Mn2Fe3 in Fmmm, orthorhombic, -1.2% biaxial strain in the (001) plane by optB88-vdW → electronic density of states near the Fermi level (within about 0.2 eV) 1.248 states/eV per atom, spin polarisation in the vicinity of the Fermi level 41.84 %, maximum spin magnetic moment on a single atom 2.027 μB
WC-type vanadium(III) nitride by LDA (remark: doubtful) → electronic density of states near the Fermi level (within about 0.2 eV) 0.158 states/eV per atom
WMo in C2/m, monoclinic, +1% uniaxial strain along [010] by WC → electronic density of states near the Fermi level (within about 0.2 eV) 0.540 states/eV per atom
Ta3NbC4 in I4/mmm, -1.5% uniaxial strain along [100] by optB88-vdW → electronic density of states near the Fermi level (within about 0.2 eV) 0.315 states/eV per atom
HfNbO4 in R-3m, rhombohedral, +2.4% uniaxial strain along [0001] by PBE → electronic density of states near the Fermi level (within about 0.2 eV) 0.927 states/eV per atom, E_strained − E_unstrained 2.221 meV atom⁻¹, σ_uniaxial (tensile > 0) 3.658 GPa
ZrSnTe4, sheet by LDA → electronic density of states near the Fermi level (within about 0.2 eV) 0.328 states/eV per atom
TaNbCN in P3m1, trigonal by LDA → electronic density of states near the Fermi level (within about 0.2 eV) 0.496 states/eV per atom, average vF 3.796 10⁵ m/s
TaNbC2 in R-3m, rhombohedral, +3% biaxial strain in the (0001) plane, other dimensions held by r2SCAN+D3(BJ) → electronic density of states near the Fermi level (within about 0.2 eV) 0.347 states/eV per atom, average vF 7.304 10⁵ m/s, E_strained − E_unstrained 46.25 meV atom⁻¹, ⟨σ∥⟩ (tension positive) 20.76 GPa
B2 nickel monoaluminide in Pm-3m, cubic by r2SCAN → electronic density of states near the Fermi level (within about 0.2 eV) 0.401 states/eV per atom, average vF 7.551 10⁵ m/s, Voigt–Reuss–Hill shear modulus 83.95 GPa, E_VRH 217.3 GPa, C11 230.6 GPa, C12 148.4 GPa [experiment: shear modulus = 76 GPa, Young's modulus = 193 GPa (polycrystal, 295 K), C11 = 204.6 GPa (single crystal), C12 = 143 GPa (B2, single crystal, 298 K)]
NbWTe4, freestanding sheet, +1.5% uniaxial strain in its plane, at right angles to a shortest lattice vector by PBEsol → electronic density of states near the Fermi level (within about 0.2 eV) 0.687 states/eV per atom, E_strained − E_unstrained 1.760 meV atom⁻¹, 2D uniaxial stress σ (positive in tension) 1.113 N/m
bcc molybdenum by MS2 → electronic density of states near the Fermi level (within about 0.2 eV) 0.588 states/eV per atom, average vF 8.106 10⁵ m/s
MoRuN in I-4m2, at 12 GPa by r2SCAN → electronic density of states near the Fermi level (within about 0.2 eV) 0.769 states/eV per atom
Pt2Pd2GeSn in Pmmm by LDA → electronic density of states near the Fermi level (within about 0.2 eV) 0.273 states/eV per atom
TiN in Fm-3m, on the lattice of ZrN by PBEsol → electronic density of states near the Fermi level (within about 0.2 eV) 0.575 states/eV per atom, average vF 5.564 10⁵ m/s, Voigt–Reuss–Hill shear modulus 86.14 GPa, E_VRH 194.7 GPa, C11 151.0 GPa, C12 56.16 GPa [experiment: unstrained TiN (NaCl type, Fm-3m): Young's modulus = 390 GPa; unstrained TiN (cubic, Fm-3m): shear modulus = 192 GPa]
Pd3Al in Pm-3m by r2SCAN → electronic density of states near the Fermi level (within about 0.2 eV) 0.754 states/eV per atom, average vF 3.669 10⁵ m/s
Li2PtSb in F-43m, cubic by PBEsol → electronic density of states near the Fermi level (within about 0.2 eV) 0.298 states/eV per atom, average vF 8.331 10⁵ m/s, direction-averaged Drude plasma frequency 6.112 eV, direction-averaged ρλ 11.54 10⁻¹⁶ Ω m²